Calculated properties

Calculations on CsCl-type RuAl (at 6 GPa) with SCAN (remark: without LO-TO splitting) yield a highest phonon wavenumber at q = 0 (without LO–TO splitting) of 354 cm-1. Calculations on Th3Ge2 (P4/mbm) (-0.75% biaxial strain in the (001) plane) with r2SCAN meta-GGA (remark: without LO-TO splitting) yield a highest phonon wavenumber at q = 0 (without LO–TO splitting) of 179 cm-1. Calculations on NaCl-type AgI with PET-OMat-S (machine-learned potential) (remark: without LO-TO splitting) yield a highest phonon wavenumber at q = 0 (without LO–TO splitting) of 52 cm-1. As measured, AgI (P63mc) has a highest zone-centre phonon of 112 cm⁻¹ (nanostructure, Raman scattering). Calculations on tetragonal Mg2PbSn2S5 (I4/mmm, #139) with PET-OMat-S (machine-learned potential) (remark: without LO-TO splitting) yield a highest phonon wavenumber at q = 0 (without LO–TO splitting) of 324 cm-1. Calculations on cubic CrRh3 (Pm-3m, #221) with DFT (PBE) (remark: without LO-TO splitting) yield a highest phonon wavenumber at q = 0 (without LO–TO splitting) of 222 cm-1. Calculations on Ga2SeS (P63mc) (+2% uniaxial strain along [1-100]) with PBE+D3(BJ) (remark: without LO-TO splitting) yield a highest phonon wavenumber at q = 0 (without LO–TO splitting) of 329 cm-1. Measurements on unstrained GaSe0.5S0.5 (alloy, layered hexagonal, P63/mmc) find a highest zone-centre phonon of 340 cm⁻¹ (Raman spectroscopy). With DFT (PBE), we obtain for L12 ScGa3 (Pm-3m) (on the lattice of ScAl3) (remark: without LO-TO splitting) a highest phonon wavenumber at q = 0 (without LO–TO splitting) of 244 cm-1. Calculations on trigonal SnSi11 (P3m1, #156) with SevenNet-l3i5 (machine-learned potential) (remark: without LO-TO splitting) yield a highest phonon wavenumber at q = 0 (without LO–TO splitting) of 424 cm-1. Calculations on rock-salt GaP (Fm-3m) with PBEsol+D3 (remark: without LO-TO splitting) yield a highest phonon wavenumber at q = 0 (without LO–TO splitting) of 185 cm-1. Experiment gives GaP (F-43m) a highest zone-centre phonon of 364.8 cm⁻¹ (far-infrared ellipsometry). With GFN1-xTB (tight binding), we obtain for zinc-blende SiGe (+1.6% biaxial strain in the (110) plane) (remark: without LO-TO splitting) a highest phonon wavenumber at q = 0 (without LO–TO splitting) of 325 cm-1. Measurements on Si0.5Ge0.5 (diamond-type random alloy, Fd-3m) find a highest zone-centre phonon of 490 cm⁻¹ (film, 300 K, Raman scattering). Calculations on PbGeP2 (P3m1) with PET-OMAD-S+D3(BJ) (machine-learned potential) (remark: without LO-TO splitting) yield a highest phonon wavenumber at q = 0 (without LO–TO splitting) of 403 cm-1. Calculations on rhombohedral In2PSb (R3m, #160) (at 8 GPa) with PET-MAD-S 1.6 (machine-learned potential) (remark: without LO-TO splitting) yield a highest phonon wavenumber at q = 0 (without LO–TO splitting) of 346 cm-1. Calculations on trigonal Cd2SSe (P3m1, #156) (-1.5% biaxial strain in the (11-20) plane) with MACE-MPA-0 (machine-learned potential) (remark: without LO-TO splitting) yield a highest phonon wavenumber at q = 0 (without LO–TO splitting) of 245 cm-1. Calculations on tetragonal LiBi (P4/mmm, #123) (at 1 GPa) with DFT (PBEsol) (remark: without LO-TO splitting) yield a highest phonon wavenumber at q = 0 (without LO–TO splitting) of 283 cm-1. With MACE-MPA-0 (machine-learned potential), we obtain for hexagonal MgAg6P4 (P-6m2, #187) (remark: without LO-TO splitting) a highest phonon wavenumber at q = 0 (without LO–TO splitting) of 227 cm-1. With PET-OMAD-S (machine-learned potential), we obtain for orthorhombic TiTaMo2 (Pmmm, #47) (remark: without LO-TO splitting) a highest phonon wavenumber at q = 0 (without LO–TO splitting) of 288 cm-1. With r2SCAN meta-GGA, we obtain for cubic LaH2 (Fm-3m, #225) (on the lattice of LuH2) (remark: without LO-TO splitting) a highest phonon wavenumber at q = 0 (without LO–TO splitting) of 1382 cm-1. With r2SCAN meta-GGA, we obtain for orthorhombic TiGeO4 (Cmmm, #65) (on the lattice of SnGeO4) (remark: without LO-TO splitting) a highest phonon wavenumber at q = 0 (without LO–TO splitting) of 738 cm-1. With DFT-LDA, we obtain for ZrTiS2Se2 (P3m1) (remark: without LO-TO splitting) a highest phonon wavenumber at q = 0 (without LO–TO splitting) of 344 cm-1. With DFT (PBE), we obtain for cubic GeS2 (Pa-3, #205) (on the lattice of SnS2) (remark: without LO-TO splitting) a highest phonon wavenumber at q = 0 (without LO–TO splitting) of 183 cm-1. Calculations on hexagonal SiO2 (P6222, #180) (+0.5% uniaxial strain along [0001]) with CHGNet 0.3.0 (machine-learned potential) (remark: without LO-TO splitting) yield a highest phonon wavenumber at q = 0 (without LO–TO splitting) of 1130 cm-1. In the lab, unstrained SiO2 (P42/mnm) shows a highest zone-centre phonon of 966.2 cm⁻¹ (Raman). With r2SCAN+rVV10, we obtain for hexagonal SiC (P-6m2, #187) (+2.4% biaxial strain in the (0001) plane) (remark: without LO-TO splitting) a highest phonon wavenumber at q = 0 (without LO–TO splitting) of 934 cm-1. In the lab, unstrained SiC (3-layer polytype, F-43m) shows a highest zone-centre phonon of 795 cm⁻¹ (Raman). With DFT-LDA, we obtain for orthorhombic GeZnSSe (Amm2, #38) (remark: without LO-TO splitting) a highest phonon wavenumber at q = 0 (without LO–TO splitting) of 205 cm-1. Calculations on hexagonal WP (P-6m2, #187) with DFT (PBEsol) (remark: without LO-TO splitting) yield a highest phonon wavenumber at q = 0 (without LO–TO splitting) of 405 cm-1.